formula	space group	case	functional	remark	result	experimental value
hexagonal Ne	P6_3/mmc	at 8 GPa	B3PW91	-	theoretical minimum direct band gap 16.30 eV	Ne (solid, Fm-3m) at ambient pressure: band gap 21.58 eV
rhombohedral BiGaCl6	R-3	-	HSE06 hybrid DFT	-	theoretical minimum direct band gap 3.792 eV; Voigt–Reuss–Hill shear modulus 17.27 GPa; VRH-averaged elastic modulus E 41.77 GPa; C11 42.18 GPa; C12 4.57 GPa; C13 19.06 GPa	-
Ga2Al2NP3	Cm	+2% biaxial strain in the (100) plane, other dimensions held	DD-RSH-CAM	-	theoretical minimum direct band gap 1.196 eV	-
trigonal Na2PtC6N6	P-31m	+1% biaxial strain in the (0001) plane	GGA-PBEsol	-	theoretical minimum direct band gap 5.689 eV	-
tetragonal Pb2HfZrO6	P4/mmm	on the lattice of Pb2HfTiO6	evGW0@r²SCAN	-	theoretical minimum direct band gap 2.707 eV	-
monoclinic Bi2InO4F	C2/m	-1.6% biaxial strain in the (001) plane	GLLB-SC	-	theoretical minimum direct band gap 4.102 eV	-
GaSc2N3	Cmcm	+3% biaxial strain in the (100) plane, other dimensions held	GGA-PBEsol	-	theoretical minimum direct band gap 1.296 eV	-
rutile SnO2	P4_2/mnm	-	GW (G₀W₀@HSE06)	-	theoretical minimum direct band gap 3.548 eV	band gap 3.64 eV
FeSi-type RuSi	-	-	HSE06 hybrid DFT	-	theoretical minimum direct band gap 0.875 eV	band gap 0.31 eV (activated resistivity)
SiGe2N4	P21/m	-	HSE06 hybrid DFT	-	theoretical minimum direct band gap 4.576 eV	-
orthorhombic HgBr2	Cmc2_1	-	GW (G₀W₀@PBE)	-	theoretical minimum direct band gap 3.693 eV	band gap 3.5 eV
monoclinic Te2SeSO8	Cm	+1% uniaxial strain along [010], other dimensions held	GW (G₀W₀@r²SCAN)	-	theoretical minimum direct band gap 4.680 eV	-
trigonal Hf3S5Te	P3m1	+3.6% biaxial strain in the (0001) plane	r²SCAN+rVV10	doubtful: the gap is so narrow that the bands may be crossed or inverted	theoretical minimum direct band gap 0.452 eV	-
tetragonal Ca2Sr2SiGe	P-4m2	-	TM	-	theoretical minimum direct band gap 0.355 eV	-
BiSbSe3	-	2D form	HSE06@PBE	-	theoretical minimum direct band gap 1.491 eV	-
monoclinic AgAuS2	C2/m	-	HSE06+D3(BJ)	doubtful	theoretical minimum direct band gap 1.585 eV	-
cubic double perovskite Ba2BiTaO6	-	-	r2SCAN meta-GGA	-	theoretical minimum direct band gap 2.944 eV	Ba2BiTaO6 (R-3): band gap 3.2 eV (film, 40 nm, optical absorption)
tetragonal Cd2SSe	I4_1/amd	-	HSE06 hybrid DFT	-	theoretical minimum direct band gap 1.494 eV	-
triclinic IAtCl2	P-1	at 0.5 GPa	r²SCAN+D4	-	theoretical minimum direct band gap 0.964 eV	-
monoclinic GeH3BCl5PSi	P2_1/m	at 1 GPa	HSE06+D3(BJ)	-	theoretical minimum direct band gap 3.776 eV	-
rhombohedral CdS	R3m	-	DFT-LDA	-	theoretical minimum direct band gap 1.223 eV	CdS (greenockite, P63mc): band gap 2.4 eV
trigonal HgB2C8N8	P-3m1	at 1.5 GPa	B3PW91	-	theoretical minimum direct band gap 6.610 eV	-
tetragonal ZnTiO3	I4/mcm	-	r²SCANh	-	theoretical minimum direct band gap 2.953 eV	ZnTiO3 (R-3): band gap 3.1 eV
pseudocubic Si3P4	P-43m	-	GGA-PBEsol	-	theoretical minimum direct band gap 0.385 eV	-
monoclinic Cd3Zn2Te4Se	Cm	-	HSE06 hybrid DFT	-	theoretical minimum direct band gap 1.514 eV; m_h* (harmonic average over directions) 0.245 m0	-
monoclinic Cu2Al2SiGeSe8	C2	-	HSE06 hybrid DFT	-	theoretical minimum direct band gap 2.327 eV	-
orthorhombic GaAlO3	Pnma	-	HSE06 hybrid DFT	-	theoretical minimum direct band gap 4.610 eV; 50th-percentile optical transition energy 12.69 eV	GaAlO3 (alloy, R-3c): band gap 6.45 eV (film, XPS energy-loss onset)
trigonal Sr2CN2H2	P-3m1	-	optB86b-vdW	-	theoretical minimum direct band gap 3.603 eV	-
rhombohedral MgPb4S5	R-3m	-1.5% uniaxial strain along [11-20], other dimensions held	HSE06 hybrid DFT	-	theoretical minimum direct band gap 1.034 eV; strain energy per atom 1.792 meV per atom; uniaxial normal stress (compression negative) -1.483 GPa	-
monoclinic CuNbO3	P2_1/c	+1.6% biaxial strain in the (100) plane, other dimensions held	mBEEF	-	theoretical minimum direct band gap 0.924 eV	unstrained CuNbO3 (C2/m): smallest direct gap 2.09 eV (powder, diffuse reflectance)
NiAs-type BaO	P63/mmc	-3% biaxial strain in the (10-10) plane	HLE16	-	theoretical minimum direct band gap 3.781 eV	unstrained BaO (NaCl type, Fm-3m): smallest direct gap 3.98 eV (single crystal, 2 K, direct gap at X point)
tetragonal Sn2GeSi	I-42d	-	r²SCANh	-	theoretical minimum direct band gap 0.705 eV	-